DFT results

DFT (PBEsol) run on tetragonal Ir8Ni (space group I4/mmm) (remark: doubtful: two programs disagree under PBEsol) finished: absorption index k at 589 nm = 5.830, absorption index k at 193 nm = 1.987
DFT (r2SCAN) run on OsAl2B2 (space group P4/mbm), on the lattice of FeAl2B2 finished: compression modulus = 342 GPa
rev-vdW-DF2 run on monoclinic Bi2Te3 (space group C2/m), at a pressure of 1 GPa finished: mean atomic volume = 32.9 Å3/atom [expt.: Bi2Te3 (R-3m) at ambient pressure: volume = 33.95 Å³/atom (diffraction)]
DFT (PBEsol) run on cubic Rh2CuGe (space group Fm-3m) finished: mean atomic volume = 13.0 Å3/atom
DFT (PBEsol) run on rutile-type ZrO2 (remark: without LO-TO splitting) finished: top zone-centre optical mode = 769 1/cm [expt.: ZrO2 (monoclinic, P21/c): highest zone-centre phonon = 757 cm⁻¹ (highest Raman-active mode, Raman spectroscopy)]
DFT (r2SCAN) run on tetragonal BaRuPF (space group P4/nmm), ε_[100] = +2%, uniaxial finished: electronic density of states near the Fermi level (within about 0.2 eV) = 0.271 states/eV per atom, E_strained − E_unstrained = 2.879 meV per atom, uniaxial normal stress (compression negative) = 2.306 GPa
rev-vdW-DF2 run on monoclinic VSnS3Se (space group Pm), constrained to the TaSnS3Se lattice finished: electronic density of states near the Fermi level (within about 0.2 eV) = 0.426 states/eV per atom, spin polarisation near the Fermi level = 30.08 %, highest spin moment of any atom = 0.542 μB
hybrid DFT (HSE06) run on Li2Ge2Te3 (space group C2/m) finished: formation energy = -0.44 eV/atom
SevenNet-l3i5 (machine-learned potential) run on ScMnPb (space group P4/nmm) finished: elastic tensor component C44 = 10.94 GPa, isotropic Poisson ratio (VRH) = 0.393, polycrystalline longitudinal elastic wave velocity vl = 3.146 km s⁻¹, polycrystalline shear wave velocity = 1.323 km s⁻¹, θD from elastic constants = 163.6 K
hybrid DFT (HSE06) run on K2NiF4-type Ba2ZrO4 finished: computed band gap = 4.63 eV
DFT (r2SCAN) run on tetragonal ZrIr2Co (space group P4/mmm), (100) plane strained biaxially by -3.6%, remaining dimensions unchanged finished: average nearest-neighbor distance ⟨dNN⟩ = 2.640 Å, shortest Zr–neighbor distance in the first coordination shell = 2.640 Å, longest Zr bond length in the first coordination shell = 2.706 Å
WC run on tetragonal ScNi2Si3 (space group I4/mmm) finished: electronic density of states near the Fermi level (within about 0.4 eV) = 0.478 states/eV per atom
hybrid DFT (HSE06) run on trigonal In2Se (space group P-3m1) finished: electronic density of states near the Fermi level (within about 0.2 eV) = 0.271 states/eV per atom, avg. Fermi velocity vF = 9.926 10⁵ m/s
DFT (r2SCAN) run on Mg2ZrTaN4 (space group Imma), Imma order with 62% unlike pairs finished: electronic density of states near the Fermi level (within about 0.4 eV) = 0.136 states/eV per atom, energy relative to the P2/m ordering = 17.40 meV per atom
RPA@r2SCAN run on AuPd4In (space group Cmmm) finished: formation energy = -0.35 eV/atom
DFT (r2SCAN) run on Ti3W3CN5 (space group P3m1) finished: electronic density of states near the Fermi level (within about 0.4 eV) = 0.426 states/eV per atom
GAM run on rhombohedral PbAs2S4 (space group R-3m) finished: hole effective mass mh* harmonically averaged over directions = 2.396 m_0
DFT (PBEsol) run on orthorhombic InGa4AlP6 (space group Pmm2), ε_[001] = +2%, uniaxial finished: computed lowest direct bandgap = 1.464 eV
hybrid DFT (HSE06) run on FrAg2CuS2 (space group C2/m) finished: computed band gap = 2.98 eV
DSH run on monoclinic C7H3F2N (space group P2_1/m), at a pressure of 4 GPa finished: computed band gap = 5.68 eV
WC run on trigonal Pb2Hg4SSe5 (space group P3m1) (remark: doubtful: it includes the strain energy of another functional's geometry) finished: formation energy = -0.20 eV/atom
WC run on tetragonal Bi2Sb4O8BrCl (space group I4/mmm) finished: computed band gap = 0.69 eV
hybrid DFT (HSE06) run on tetragonal Y3Pd2Cd (space group P4/mmm) finished: computed band gap = 0.00 eV
DFT (r2SCAN) run on monoclinic Hf3As4 (space group C2/m) finished: electronic density of states near the Fermi level (within about 0.2 eV) = 0.169 states/eV per atom